First-principles data

PBE+D3(BJ) run on WAsI (P-6m2), at 2 GPa finished: average volume per atom = 20.2 Å³/atom
mBJ run on manganese(IV) oxide (Fd-3m), spins ferromagnetic finished: highest spin moment of any atom = 2.695 μB [experiment: MnO2 (P42/mnm): ordered moment = 2.34 μB (for Mn)]
GGA-PBEsol run on Cr2OSeI2 (Pmm2), on the lattice of Cr2OSI2 finished: DOS near E_F (about ±0.2 eV) = 0.173 states/eV per atom, spin polarization P close to the Fermi level = 99.71 %, highest spin moment of any atom = 3.438 μB
r2SCAN+rVV10 run on orthorhombic stannous selenide (Pnma) finished: average volume per atom = 27.3 Å³/atom [experiment: SnSe (Fm-3m): volume = 27.27 Å³/atom (diffraction)]
GGA-PBEsol run on ZrSSe, sheet, on the lattice of TiSSe finished: mean nearest-neighbor separation = 2.545 angstrom, vertical height h between the lowest and highest atoms = 3.304 angstrom, mean bond length between the Zr site and its 6 nearest neighbours = 2.571 angstrom
r²SCAN run on LiAgCl2 (Pmn2_1) finished: computed direct band gap = 2.791 eV
rev-vdW-DF2 run on PbGe2SnTe5 (P3m1) (remark: doubtful) finished: DOS near E_F (about ±0.2 eV) = 0.502 states/eV per atom
GGA-PBE run on LaNi2Sn2 (P4/nmm) finished: net spin moment = 0.00 μB/atom
LDA run on NiAg (R-3m), on the lattice of NiCu finished: net spin moment = 0.00 μB/atom
GGA-PBE run on Mg2Cd (Cmcm), +2.4% uniaxial strain along [010], other dimensions held finished: DOS near E_F (about ±0.2 eV) = 0.339 states/eV per atom, energy difference ΔE with respect to the unstrained lattice = 2.688 meV per atom, tension-positive uniaxial stress = 1.665 GPa
HSE06@PBE run on Ca2CdSnF8 (P4mm) finished: computed band-gap energy = 3.48 eV
r²SCAN run on TiSi4C5 (I-4m2) finished: computed direct band gap = 1.309 eV
GGA-PBE run on IrAl2 (P4/mmm), +1% biaxial strain in the (001) plane finished: cell length a = 4.333 angstrom, cell parameter along the c axis = 2.806 angstrom, mass density = 7.760 g/cc, mean nearest-neighbor separation = 2.581 angstrom, distance from iridium to the closest atom in its first coordination shell = 2.581 angstrom, maximum first-shell bond length around iridium = 2.806 angstrom
SevenNet-l3i5+D3(BJ) (machine-learned potential) run on InGa3Se3S (P3m1) finished: C44 = 7.24 GPa
SevenNet-0 (machine-learned potential) run on Cu2PbO2 (C2/c) finished: average volume per atom = 15.5 Å³/atom [experiment: volume = 15.08 Å³/atom (diffraction)]
GGA-PBEsol run on zinc-blende AlP (F-43m), at 1.5 GPa (remark: without LO-TO splitting) finished: highest-frequency Γ mode without LO–TO splitting = 444 cm^-1 [experiment: AlP (sphalerite, F-43m) at ambient pressure: zone-centre TO phonon = 439 cm⁻¹ (298 K)]
GGA-PBEsol run on hexagonal PtSn finished: DOS near E_F (about ±0.2 eV) = 0.366 states/eV per atom, average band velocity magnitude at E_F = 9.672 10⁵ m/s
LDA run on hcp iridium, at 20 GPa finished: computed band-gap energy = 0.00 eV [experiment: Ir (Fm-3m) at ambient pressure: band gap = 0 eV (a metal, no gap)]
GGA-PBE run on Zr7C3N4 (C2/m) finished: cell length a = 14.34 angstrom, unit cell dimension b = 3.286 angstrom, cell parameter along the c axis = 8.044 angstrom, mass density = 6.908 g/cc, mean nearest-neighbor separation = 2.309 angstrom, β (conventional cell) = 112.1 degrees
GGA-PBE run on Heusler FeCo2In (Fm-3m), -1.5% biaxial strain in the (001) plane (remark: doubtful) finished: DOS near E_F (about ±0.2 eV) = 0.387 states/eV per atom, spin polarization P close to the Fermi level = 8.84 %
LDA run on wurtzite gallium monophosphide finished: directional harmonic mean hole mass ⟨1/m_h*⟩⁻¹ = 0.251 mₑ, polycrystalline shear modulus in the Voigt-Reuss-Hill approximation = 52.23 GPa, VRH-averaged elastic modulus E = 131.8 GPa, C11 = 168.7 GPa, C12 = 61.33 GPa [experiment: GaP (F-43m): hole mass = 0.6 m_e (single value), shear modulus = 56.5 GPa, Young's modulus = 142 GPa]
vdW-DF-C09 run on NaAgO2 (C2/m), +3% shear strain between [010] and [100] finished: energy difference ΔE with respect to the unstrained lattice = 0.842 meV per atom, τ_shear = 0.688 GPa
RPBE run on gamma-TaNO, +1.6% uniaxial strain along [100] (remark: doubtful) finished: electron effective mass = 0.81 mₑ
r²SCAN run on SnCdSeTe (Pm), on the lattice of SnGeSeTe finished: DOS near E_F (about ±0.2 eV) = 0.198 states/eV per atom
GGA-PBE run on orthorhombic nickel monogermanide finished: heat of formation = -0.31 eV/atom
GGA-PBE run on Mg2Zn2S3Se (Amm2), +2% biaxial strain in the (100) plane, other dimensions held finished: electron effective mass = 0.19 mₑ
rigid-ion Morse (force field) run on MgZnO2 (P4/mmm) (remark: without LO-TO splitting) finished: highest-frequency Γ mode without LO–TO splitting = 661 cm^-1
GGA-PBEsol run on ZrTiSi2 (P2_1/m), +1% biaxial strain in the (010) plane, other dimensions held finished: DOS near E_F (about ±0.2 eV) = 0.327 states/eV per atom
GGA-PBE run on RuW7 (Im-3m), -0.8% uniaxial strain along [111] finished: DOS near E_F (about ±0.2 eV) = 0.675 states/eV per atom
GGA-PBEsol run on titanium(I) fluoride (F-43m), at 10 GPa (remark: doubtful: it includes the strain energy of another functional's geometry) finished: enthalpy relative to the P42/mmc phase = 282.4 meV per atom
GGA-PBE run on ScRuFe2O6 (R3) finished: cell length a = 5.120 angstrom, cell parameter along the c axis = 14.29 angstrom, mass density = 5.433 g/cc, mean nearest-neighbor separation = 1.973 angstrom
HSE06@PBE run on SrFCl (P4/nmm), on the lattice of BaFCl finished: computed band-gap energy = 6.36 eV